Calculated properties

η-MgZn2 in P63/mmc, no. 194 was studied in DFT-PBEsol, where its cell volume per atom equals 15.8 Å³/atom. Measurements on it find a volume of 16.23 Å³/atom (diffraction).
Within DFT (r2SCAN), InGaAl2P4 in Cm is found to have a cell volume per atom of 21.6 Å³/atom.
Within DFT-PBE, CuPtNiGa in F-43m, no. 216 is found to have a cell volume per atom of 13.2 Å³/atom.
AgAlSn2O6 in P4/mmm was studied in DFT-PBE, where its cell volume per atom equals 12.8 Å³/atom.
Pb2ScNbO6 (lead scandium niobate) in P4/mmm, no. 123 was studied in DFT-PBEsol, where its cell volume per atom equals 13.2 Å³/atom.
MgZn2O3 in P-3m1, no. 164 was studied in PET-MAD-S 1.6 (machine-learned potential), where its cell volume per atom equals 9.6 Å³/atom.
Mo4GaSe8 in F-43m was studied in DFT-PBE, where its cell volume per atom equals 20.9 Å³/atom. Experimentally, Mo4GaSe8 (F-43m) has a volume of 20.17 Å³/atom (100 K, diffraction).
Within DFT (LDA), NbSe2 (niobium diselenide) in P63/mmc, no. 194 is found to have a cell volume per atom of 20.3 Å³/atom. In experiments on it, the volume is 21.44 Å³/atom (diffraction).
Within PET-OMat-S (machine-learned potential), hexagonal Mg2Ni in P6222, no. 180 (biaxially strained by +2.4% in the (11-20) plane) is found to have a cell volume per atom of 17.5 Å³/atom. Experimentally, unstrained Mg2Ni (P6222) has a volume of 17.25 Å³/atom (diffraction).
fcc indium was studied in DFT (r2SCAN), where its cell volume per atom equals 26.3 Å³/atom. As measured, In (I4/mmm) has a volume of 26.02 Å³/atom (diffraction).
TiS (titanium monosulfide) in P63/mmc, no. 194 was studied in DFT-PBE, where its cell volume per atom equals 14.9 Å³/atom. Experiment gives it a volume of 15.18 Å³/atom (diffraction).
Within PET-OMAD-S+D3(BJ) (machine-learned potential), Sc2CaS4 in Fd-3m, no. 227 is found to have a cell volume per atom of 22.5 Å³/atom. In the lab, Sc2CaS4 (Pnma) shows a volume of 20.63 Å³/atom (diffraction).
Within DFT (r2SCAN), In2PSb in R3m, no. 160 is found to have a cell volume per atom of 30.3 Å³/atom.
Within PET-OMat-S (machine-learned potential), pyrargyrite (silver thioantimonite) (at a pressure of 0.5 GPa) is found to have a cell volume per atom of 23.1 Å³/atom. Measurements on Ag3SbS3 (R3c) at ambient pressure find a volume of 21.94 Å³/atom (diffraction).
VZrCN in P3m1, no. 156 was studied in SevenNet-0 (machine-learned potential), where its cell volume per atom equals 11.1 Å³/atom.
HfZrGeSiS8 in I-4 was studied in DFT-PBE, where its cell volume per atom equals 19.3 Å³/atom.